First-principles data

| crystal | symmetry | system | theory | remark | result | measured |
|---|---|---|---|---|---|---|
| HfSiO4 in non-crystalline form | - | reaction Si-O + NH3 → Si-NH2 + H-O of one molecule with one Si-O bond, local geometry of one site selected for a low transition state: Si–O 1.6 Å, Si–O–Si 130°, 4 O nearest neighbours at the attacked Si, 2 Si at the leaving O | PBE0-D3(BJ) on r2SCAN+rVV10 geometries | barely checked against measurements; a learned potential made the glass; other bonds change too; probably about 0.2 eV too low, to judge by coupled cluster on molecules; the search is unsure in glasses with a metal; includes the molecule's move from another atom, where it may react more easily; the attacked bond doesn't fully break | energy barrier relative to the most stable pre-reaction complex at the bond 1.44 eV | - |
| aqueous conversion of [Mg(C6H6O7)(H2O)3] (octahedral, singlet, ligand bound by 1 alcohol OH and 2 carboxyl O, protonated at carboxyl O and coordinated alcohol O) to [Mg(C6H6O7)(H2O)5] (octahedral, singlet, ligand bound by 1 carboxyl O, protonated at alcohol O and carboxyl O) | - | balanced by liquid water; ligand, in any protonation state: citrate | PBE0-D3(BJ)/SMD//B3LYP-D4 with no outer waters | not checked against measurements | Gibbs energy change under standard-state conditions at 25 °C 32.0 kJ/mol | - |
| Pt_W in a-W50Si20N30 | - | mean across local environments, one per site | r2SCAN | not checked against measurements; a learned potential made the glass; only 2 sites gave a value; sites were chosen for an easy hop of the host's atom | binding energy with an adjacent tungsten vacancy, positive when binding is favorable 0.21 eV; Q − Q_self for the vacancy hop, with W as the self-diffusing atom (barrier difference less binding) -1.17 eV | - |
| amorphous ternary oxide containing gallium and zinc in a mole ratio of 1 to 2 | - | Zn atom (bonded to 3 O; to 4 O without the defect; 1.71 Å from the defect) at an O vacancy (charge 0; the missing O was bonded to 1 Ga and 3 Zn; nearest metals Zn at 1.6 Å, Zn at 1.7 Å, Ga at 1.8 Å, Zn at 2.3 Å and Zn at 3.5 Å) | r2SCAN | such values missed their lab check; a learned potential made the glass | ⁶⁷Zn quadrupolar coupling constant C_Q -19.2 MHz; asymmetry parameter η of the electric field gradient tensor 0.77 | - |
| orthorhombic LiIr3 | Imm2 | - | r2SCAN | - | a-axis length 2.6765 angstrom; b lattice parameter 8.7035 angstrom; lattice constant c 4.6707 angstrom | a = 2.673, b = 8.695, c = 4.67 Å (diffraction, on the paper's own axes) |
| amorphous InGaZnO_x (In/Ga/Zn molar ratio 2/3/1) | - | Ga atom (bonded to 4 O at 1.81 to 1.87 Å) (the highest in coupling of 3 such), defect-free, melt-quenched sample 7 | r2SCAN with semicore states | such values missed their lab check; a learned potential made the glass | quadrupole interaction constant C_Q of the ⁷¹Ga nucleus 15.8 MHz | - |
| Ga vacancy (V_Ga) near the heterojunction of pseudomorphic Al0.5Ga0.5N with GaN(0001) | - | GaN side of interface 1, the Ga-face (0001) of GaN facing Al0.5Ga0.5N, 1.0 Å in, 4 N neighbours | HISS | one site in one model; the defect moves or rebonds away from this site; a broken-symmetry spin state; the same calculation in HSE06 missed its lab check | effective correlation energy U for defect charge q = +1 0.98 eV | - |
| amorphous Ga-Zn oxide (Ga:Zn = 2:1) | - | O atom (bonded to 2 Ga and 1 Zn at 1.80 to 2.00 Å), defect-free, quenched sample 3 | r2SCAN with semicore states | such values missed their lab check; a learned potential made the glass | ¹⁷O C_Q 5.97 MHz | - |
| amorphous SiO2 with 4.1 OH per nm² | - | band of the Si-O stretch of OH bonded to Si (mixed with the motion of the slab's own bonds; the lower in wavenumber of 2 such; one mode per cell) at the reacting site before the step O-H* + Si(nPr)Cl3 → O-Si(nPr)Cl2* + HCl, 1.5 nm² cell | r2SCAN+rVV10 | one small patch, and a learned potential made the glass; less sure, as it couples to atoms that were held | weight of the assigned motion in the band 76 % | - |
| single-layer CdCl2 stacked on single-layer GaSe in the parallel AbbA CaB arrangement | - | bottom-up stacking notation, uppercase anions, strained into a commensurate 1×1 cell | LDA | not checked against measurements | E − E(AbbA BcA) -0.63 meV per unit cell; interlayer separation measured between the facing planes of atoms 2.989 angstrom; ΔV (top vacuum − bottom vacuum) 70.0 mV; interlayer shear mode frequency in the rigid-layer approximation 15.3 cm-1; interlayer breathing frequency ω_LB in the rigid-layer model 28.2 cm-1 | - |
| Ni2Al3 | P-3m1 | Rh on Ni's site | r2SCAN | not checked against measurements | solution energy of Rh relative to bulk Rh and bulk Ni -0.56 eV | - |
| C substituting for Si close to the interface between SiO2 and 4H-SiC(11-20) | - | distance to interface 2 = 2.1 Å, in a-SiO2, O coordination number 4 | r2SCAN | one site in one model; not converged with the cell's size; the same calculation in HSE06 missed its lab check | +2/+1 CTL referenced to the 4H-SiC VBM 0.02 eV | - |
| N2O on Ru(0001) with 5.9 preadsorbed CH3 per nm² | - | simulation cell of 1.02 nm² in the surface plane | r2SCAN+rVV10//rev-vdW-DF2 | the same calculation in rev-vdW-DF2 missed its lab check on clean surfaces | binding energy to the surface (negative if bound) -1.19 eV | - |
| cubic Ag | Fm-3m | N–vacancy complex, N adjacent to 5 Ag, relative to the vacancy-free host and N2 gas | RPBE on rescaled r2SCAN geometries | not checked against measurements; a site further from the vacancy may bind it more | energy of solution ΔE_sol (ZPE not included) 4.03 eV; dissolution energy with r2SCAN zero-point correction 4.02 eV | - |
| am-Ga2O3 | - | Ga atom (neighbours O at 1.85, 1.87, 1.87 and 1.90 Å; nearest metal Ga at 2.97 Å; 2.41 Å from the defect) at interstitial H (charge +1; as a hydroxyl; nearest metals Ga at 2.4 Å, Ga at 2.7 Å, Ga at 3.1 Å, Ga at 3.3 Å and Ga at 3.3 Å) | HSE06 on r2SCAN geometries | such values missed their lab check; a learned potential made the glass | quadrupole interaction constant C_Q of the ⁷¹Ga nucleus 6.0 MHz; asymmetry parameter η of the electric field gradient tensor 0.37 | - |
| GeO2 on Ge(001) | - | O dangling bond (backed by one Ge) (charge -1; 5.1 Å into the amorphous GeO2 from the interface; nearest its centre are O at 0.0 Å, Ge at 1.7 Å and O at 2.9 Å) in a stack | PBEsol on HSE06 geometries | atoms' shifts narrowly missed their lab check; one small model of the interface | defect-induced initial-state O 1s CLS of a single atom at 3.4 Å from the centre of the defect -0.46 eV; defect-induced initial-state O 1s CLS of a single atom at 3.5 Å from the centre of the defect -0.46 eV; mean initial-state Ge 2p core-electron binding energy shift (ΔCEBE) induced by the defect on 2 atoms lying 3.5 Å from its centre -0.43 eV; defect-induced initial-state O 1s binding-energy shift for one atom 3.7 Å from the defect center (lower-valued of 2 site types at that distance) -0.51 eV; defect-induced O 1s core-level binding energy shift (initial-state approximation, mean of 2 atoms at 3.7 Å from the defect centre, higher-valued of 2 groups there) -0.39 eV; defect-induced initial-state Ge 2p CLS of a single atom at 3.8 Å from the centre of the defect -0.44 eV | - |
| Ge-I | - | diffusion of interstitial oxygen, path: the lowest for long-range travel, charge 0 | DD-r2SCAN | - | migration energy 2.10 eV | - |
| wurtzite GaN | P6_3mc | complex of fluorine replacing nitrogen and germanium replacing gallium, net magnetization 0 μB (q = +3), 1 μB (q = +2) | HISS | one charge is never the lowest (negative U); the pair isn't bound at some charges; from an extrapolated curve; such values missed their lab check | Franck–Condon shift d_FC in charge state +2, from the geometry of charge state +3 2.07 eV | - |
| bare AlN(10-10) | - | recoil ejection of Al from the surface, kick 50° from the outward normal at a random open azimuth to the Al atom, which has 3 Al-N bonds to the surface and lies 0.21 Å below the highest atom, 0.93 nm² cell at 0 K | r2SCAN | on a coarse k-mesh that may miss the band edges | calculated energy gap of the slab prior to the recoil event 3.16 eV | - |
| bare rutile SnO2(110) | - | etch step CCl4(g) → CCl3 (near the surface, with no covalent bond to it) + Cl (on 1 Sn), where the CCl3 is held as a cation (CCl4 breaking its C-Cl bond), 1.29 nm² cell | HSE06-D3(BJ)//r2SCAN+rVV10 | not checked against measurements; sensitive to the slab's thickness | initial-state adsorption energy E_ad (negative for binding) -0.93 eV | - |
| low-density amorphous InGaZnO4 (5.53 g/cm³) with one O atom replaced by F | - | O site with d(O–Zn) = 1.96 Å and d(O–In) = 2.05, 2.07 Å in the defect-free cell | HSE06 (relaxed in HSE06) | a learned potential made the glass; not checked against measurements; one site in one model | Fermi level, counted upwards from the conduction band minimum, at which the ion takes two electrons and parts into a neutral O vacancy and a distant ion (charge +1) 0.25 eV | - |
| cubic InAl3As4 | P-43m | interstitial molybdenum, ordered phase of the alloy, optimal growth conditions for incorporation, Mo chemical potential -0.12 eV relative to its elemental reference | r2SCAN with HSE06 band edges | a lower state may be missing; not checked against measurements | formation energy (charge +2, Fermi level at VBM) 1.92 eV; formation energy (charge +1, Fermi level at VBM) 2.42 eV; formation energy (charge 0, Fermi level at VBM) 3.48 eV; formation energy for E_F in the middle of the band gap 3.48 eV | - |
| reaction Ru(dmbd)(CO)3* → Ru(CO)3* + dmbd* on Al-terminated RuAl(100) precovered with 16.1 H per nm² | - | 1.61 nm² cell, dmbd: 2,3-dimethylbutadiene | RPBE//rev-vdW-DF2 | DFT didn't follow the whole path | forward barrier E_a,fwd, referenced to the adsorbed reactant 0.31 eV; energy of the activated complex relative to the reactant in the gas phase 0.09 eV | - |
| hexagonal BN | - | complex of carbon replacing boron and a boron-site vacancy, at the measured lattice, charge -1, spin 1/2, about Cs symmetry, nucleus: B with 3 N at 1.38 to 1.47 Å, 2.86 Å from the atom with the most spin | DD-PBE0 on HSE06 geometries | - | a_iso(¹¹B) -9.05 MHz; A_dip(¹¹B) (A∥ = A_iso + 2A_dip) 3.24 MHz; ¹¹B quadrupolar coupling constant C_Q 3.61 MHz; spin density integrated over the atom's Voronoi cell -0.005 electrons | - |
| interstitially incorporated Zn in amorphous Zn2SiO4 | - | E_F = (E_VBM + E_CBM)/2 | HSE06 on r2SCAN geometries | not checked against measurements; a learned potential made the glass | lowest-energy charge state 2 e | - |
| TiN(111)/o-Hf0.5Zr0.5O2/TiN(111) capacitor | - | Ti atom (bonded to 5 N at 2.05 to 2.16 Å and 1 O at 2.18 Å; bonded to the added O; 2.4 Å into the electrode from the electrode's outer plane that the polarization points towards) at O on N's site (1.2 Å into the electrode from the electrode's outer plane that the polarization points towards) in a stack | PBEsol ΔSCF on r2SCAN geometries | atoms' shifts narrowly missed their lab check; one small model of the interface; the stack's own moments are left out | ΔE_B(Ti 2p) relative to the same atom in the defect-free system 0.05 eV; Ti 2p chemical shift due to initial-state effects, relative to the same atom in the defect-free system 0.14 eV; screening part of the defect-induced Ti 2p core-level shift (same atom, with vs. without the defect) -0.09 eV | - |
| the gas-phase insertion GaF3 + SiHCl → Ga(SiHClF)F2 | - | - | r2SCAN-D4//ωB97X-D3(BJ) | - | ΔH of reaction at 298 K -294.5 kJ/mol | - |
| substitutional P at the Si dangling-bond site (three C neighbours) near the interface between Al2O3 and 4H-SiC(0001) | - | 0.9 Å deep in 4H-SiC, interface 1, Si-face (0001) 4H-SiC/Al2O3 | HISS | one site in one model; shallow levels aren't counted | stable charge state in the p-type limit (E_F at the top of the 4H-SiC valence band) 2 e; q(E_F = E_C), 4H-SiC 0.00 e | - |
| RuAl(110)/SiO2(0001) coincidence interface (α-quartz, O-terminated), Cl on Ru site | - | 1.26 nm² of interface per solute atom, surface cell ratio 10:6, relative rotation 0°, residual SiO2 strain 1.1% / -1% | PBEsol | the same calculation in r2SCAN missed its lab check; an idealized interface, with no sites tried inside the SiO2; the partner has distorted; the interface was relaxed in a higher electronic state; the conductor would break within itself first; the fracture surfaces are metastable; the bare oxygen-rich face may have a lower form | effect of solute on work of separation, per solute atom, Rice-Wang (positive = cohesion-enhancing, negative = embrittling), RuAl-side fracture surface carrying the solute -0.10 eV | - |
| amorphous ternary oxide containing indium and gallium in a mole ratio of 1 to 2 | - | In atom (with a share of the trapped electrons; neighbours O at 2.13, 2.24, 2.25 and 2.31 Å; nearest metal Ga at 2.78 Å; 2.2 Å from the defect) at an O vacancy (charge 0; the missing O was bonded to 3 Ga; nearest metals Ga at 1.5 Å, In at 2.2 Å, Ga at 2.8 Å, Ga at 2.9 Å and Ga at 3.4 Å) | LAK on r2SCAN geometries | such values missed their lab check, which had only other elements; a learned potential made the glass | ¹¹⁵In quadrupolar coupling constant C_Q -202 MHz; asymmetry parameter η of the electric field gradient tensor 0.65 | - |
| ferroelectric orthorhombic HfO2 | - | complex of carbon replacing oxygen and yttrium replacing hafnium, charge +1, at a 3-fold site of O, C1 symmetry, local vibrational mode: the only one | r2SCAN | - | KE(defect C)/KE(mode) 0.83; kinetic energy distribution (KED) fraction for the more strongly contributing of 2 O atoms located 1.52 Å from the defect C 0.07; fraction of the mode's kinetic energy on an O atom 1.52 Å from the defect's C (smaller fraction of 2 such atoms) 0.06 | - |
| monoclinic ZrO2 | P2_1/c | complex of fluorine replacing oxygen and niobium replacing zirconium, charge 0, spin 1, on the O site with 3 Zr at a mean 2.09 Å, about C1 symmetry, nucleus: O with 2 Zr at 2.04 to 2.07 Å and 1 Nb at 2.13 Å, 2.13 Å from the atom with the most spin | HSE06 | - | ¹⁷O A-tensor eigenvalue of smallest magnitude -1.07 MHz; ¹⁷O principal hyperfine coupling constant (middle by magnitude) 1.33 MHz; principal component of A(¹⁷O) with the largest absolute value 3.07 MHz; A_iso^core(¹⁷O) 0.33 MHz | - |